First-principles data

r²SCAN run on TiAl (titanium aluminide) in Cmmm, No. 65, lattice parameters set to MoAl values finished: minimum optical phonon frequency ω_min at the Γ point (imaginary modes negative) = 140.5 cm-1
GGA-PBE run on AlMg₂O₆Ta in Fm3̄m, No. 225 finished: electron effective mass = 0.31 m0
r²SCAN+rVV10 run on Be2RuPt in P4/mmm, at 4 GPa (remark: without LO-TO splitting) finished: highest optical phonon frequency at Γ = 516 cm-1
GGA-PBE run on beta-Si3N4 in P63/m, started as P63 finished: elastic constant C33 = 520.6 GPa, elastic constant C44 = 100.0 GPa, energy relative to the P63/m phase = 0.00 meV atom⁻¹; vs expt.: C33 600 GPa (β), C44 124 GPa (β)
WC run on HfO₅W in Pmn2₁, No. 31 finished: computed energy band gap = 0.8 eV
PBE+U run on Li₃O₆Ti₂V in C2/m, No. 12 finished: length of lattice vector a = 13.10 Å, lattice constant b = 2.923 Å, length of lattice vector c = 6.059 Å, ∠(a, c) of the conventional cell = 104.2 deg
rev-vdW-DF2 run on Ge₄SSe₃ in Pm, No. 6 finished: hole effective mass (harmonic mean over directions) = 0.539 m0
MACE-MPA-0 (machine-learned potential) run on LiNaNi₂O₄ in P2/m, No. 10 finished: bulk modulus B = 108 GPa
GGA-PBE run on Li₂NbO₆Ta in C2, No. 5, uniaxial strain ε = +1% along [010] finished: longest Nb–X distance (X = first-shell neighbor) = 2.080 Å, mean transverse strain ε_trans = -0.072 %
rev-vdW-DF2 run on InBr (indium(I) bromide) in Cmcm, No. 63, uniaxial ε_[100] = +2%, ε⊥ = 0 finished: computed energy band gap = 1.1 eV; vs expt.: unstrained InBr (Cmcm): band gap 2.13 eV (single crystal, 2 K, wavelength-modulated absorption)
PBE+D4 run on Ga₃InS₄ in P3m1, No. 156 finished: hole effective mass (harmonic mean over directions) = 0.374 m0
PET-OMat-S (machine-learned potential) run on Mn6FePtN2 in P4/mmm finished: V/N = 12 Å3/atom
MACE-MPA-0 (machine-learned potential) run on KS3I in R3m finished: minimum optical phonon frequency ω_min at the Γ point (imaginary modes negative) = 40.51 cm-1
GGA-PBE run on PtSi in P63/mmc (remark: doubtful: it includes the strain energy of another functional's geometry) finished: formation energy per atom = -0.5 eV atom⁻¹; vs expt.: PtSi (Pnma): formation enthalpy -120 kJ/mol (298.15 K)
MACE-MPA-0 (machine-learned potential) run on Hf₂NTe in Pmm2, No. 25 (remark: doubtful: it relaxed to a cell whose proportions differ from the given one's by over 8%) finished: V/N = 18 Å3/atom
GGA-PBEsol run on Co₃Fe₄Pt in Im3̄m, No. 229 finished: mass density = 10.51 g cm⁻³, average nearest-neighbor distance = 2.481 Å, length of lattice vector a = 5.729 Å, mean Pt-site bond distance (CN = 8) = 2.481 Å